Calculated properties

vdW-DF-C09 run on rhombohedral CrCl3 (R-3), -2.25% uniaxial strain along [11-20], other dimensions held finished: magnetic moment = 0.75 μB per atom; vs experimental value: unstrained CrCl3 (rhombohedral low-temperature phase, R-3): saturation moment per atom = 0.75 μB (in a saturating field, 2 K, magnetization)
DFT (LDA) run on Fe2CoPd (Cmmm) finished: magnetic moment = 1.81 μB per atom
BLYP run on CuZnO2 (Cm) finished: magnetic moment = 0.00 μB per atom
PBE+U run on V5NiO9F3 (Cm) finished: magnetic moment = 0.44 μB per atom
DFT-PBEsol run on CuMnTe2 (R-3m) finished: magnetic moment = 1.01 μB per atom
DFT (LDA) run on Fe4HgPb (P-6m2) (remark: doubtful) finished: magnetic moment = 1.64 μB per atom
revPBE run on Mn2NiAuAs2 (R3m), on the lattice of Mn2NiAuSb2 finished: magnetic moment = 1.50 μB per atom
DFT-PBEsol run on V3Mn3Pb2 (Pm), on the lattice of V3Mn3Sn2 finished: magnetic moment = 0.43 μB per atom